DFT results

CdI2-type rhodium ditelluride
functional: optB86b-vdW
formation energy from the elements: -0.38 eV/atom

BeCdZn2P4 [P21], (001) surface
functional: r²SCAN
γ_surf: 0.65 J m⁻²

VIrO4 [I4_1md]
functional: r²SCAN+U
density: 8.27 g/cc
ΔE vs. competing phases: 18 meV atom⁻¹
N(E_F): 0.21 per eV per atom

Al6Si6B7N7Se6 [P3]
functional: HSE
calculated E_g^dir: 2.05 eV

CoTaSi [F-43m], temperature: 600, bands: hse06, carriers: holes, doping: 19
functional: r²SCAN's bands fitted to HSE06's (with spin-orbit coupling)
band gap used in the calculation (HSE06 with spin-orbit coupling): 1.67 eV

Al2MgSi3O10 [P-1]
functional: r²SCAN
volume: 9.3 Å^3/atom

beta-NaVO3 [Pnma], (011) surface
functional: r²SCAN+rVV10
γ_surf: 0.60 J m⁻²

ordered Ta1.5Nb0.5MoCN2 [Pm]
functional: r²SCAN
volume: 11.4 Å^3/atom

D03 AlCu3
functional: r²SCAN
λ⟨ω²⟩ (r2SCAN, with any SOC correction): 112 meV²
logarithmic moment ω_log of the Eliashberg spectral function at the r2SCAN level, after any spin-orbit correction: 12.3 meV

TiTeCl3F5 [Cm]
functional: r²SCAN+D3
calculated electronic band gap: 3.71 eV

Cu4MgNiGa2S8 [I-4m2], wavelength: 555, thickness: 200
functional: r²SCAN, for the best-conducting or the mean polarisation
lowest plasmon energy (best-conducting or mean polarization): 1.66 eV

TiBeN2 [P3m1]
functional: r²SCAN
formation energy from the elements: -1.43 eV/atom

RuFe3S8 [P2/m]
functional: DD-r²SCANH with spin-orbit coupling
calculated electronic band gap: 1.69 eV

WRu2Zn [Fm-3m]
functional: HSE
volume: 13.9 Å^3/atom

Ni3Sb [I4/mmm]
functional: r²SCAN
formation energy from the elements: -0.09 eV/atom
experimental value: Ni3Sb (δ, Pmmn): formation enthalpy = -75.3 kJ/mol

2H-indium arsenide, temperature: 300, grain: 50
functional: r²SCAN+rVV10
r2SCAN BTE lattice thermal conductivity along c at 300 K: 25.26 W/mK
r²SCAN+vdW ratio κ_ph(50 nm grains)/κ_ph(bulk) at 300 K: 23 %
experimental value: InAs (P63mc): thermal conductivity = 14 W/(m K) (nanostructure, 70 nm, along c, 295 K, 3-omega on suspended single nanowires)

ordered Rb0.5Na0.5AlBiSb3 [Pmn2_1]
functional: r²SCAN+rVV10
shear modulus μ: 16 GPa
Young's modulus: 39 GPa

Cu3TaPo4 [P3m1]
functional: r²SCAN
remark: the magnetic order is undecided
magnetization M: 0.05 Bohr magnetons per atom

PbSn3Se4 [P21/m]
functional: r²SCAN+rVV10
magnetization M: 0.00 Bohr magnetons per atom

(10-17) Ti3B2C2 surface [R-3m]
functional: GGA-PBEsol
E_vac − E_F: 4.42 eV

GaInO3 [R3c]
functional: r²SCAN
volume: 11.0 Å^3/atom
experimental value: GaInO3 (P63/mmc): volume = 11.42 Å³/atom (diffraction)

BaCu2SiTe4 [P3121], temperature: 600, bands: hse06, carriers: electrons, doping: 19
functional: r²SCAN's bands fitted to HSE06's (with spin-orbit coupling)
band gap used in the calculation (HSE06 with spin-orbit coupling): 1.33 eV

GeSiBr [P6_3/mmc]
functional: rev-vdW-DF2
magnetization M: 0.00 Bohr magnetons per atom

GaCuNi4Ti5Ge4 [R3m]
functional: HSE
volume: 14.9 Å^3/atom